formula	symmetry	system	method	mean atomic volume [Å³ per atom]	lab value
cubic Ta3Pt	Pm-3n, no. 223	-	r2SCAN-L	17	-
wurtzite BP	P63mc	-	DFT (LDA)	11	BP (F-43m): volume 11.77 Å³/atom (diffraction)
orthorhombic HfAuZn2	Immm, no. 71	-	SOGGA	16	-
tetragonal AlB2P2As	I-4m2, no. 119	(001) in-plane biaxial strain of +2%	SCAN	15	-
tetragonal AuPd4	I4/mmm, no. 139	-	HSEsol	15	-
tetragonal LiLu2AuO2Te2	P-4m2, no. 115	-	DFT-PBEsol	19	-
cubic ScCu4In	F-43m, no. 216	under uniaxial strain of +2.4% in the [001] direction	HSE03	15	-
CaYPdAg	F-43m	-	hybrid DFT (HSE06)	23	-
tetragonal ScInBiO2	I4mm, no. 107	(001) in-plane biaxial strain of -2.4%	MACE-MPA-0 (machine-learned potential)	18	-
orthorhombic Y2Ir2In	Immm, no. 71	(100) in-plane biaxial strain of +3%	hybrid DFT (HSE06)	22	-
trigonal CsYCdCl6	P312, no. 149	-	hybrid DFT (HSE06)	36	-
rhombohedral Ba2TiSnS6	R-3, no. 148	-	DFT (r2SCAN)	24	-
AgZnGaAl2	I4mm	-	PET-OMAD-S (machine-learned potential)	18	-
hexagonal CrAl2	P6/mmm, no. 191	-	DFT (LDA)	13	-
epsilon-titanium monoxide	-	-	HISS	10	TiO (Fm-3m): volume 9.11 Å³/atom (diffraction)
triclinic CaZrGeO5	P-1, no. 2	-	DFT (r2SCAN)	13	-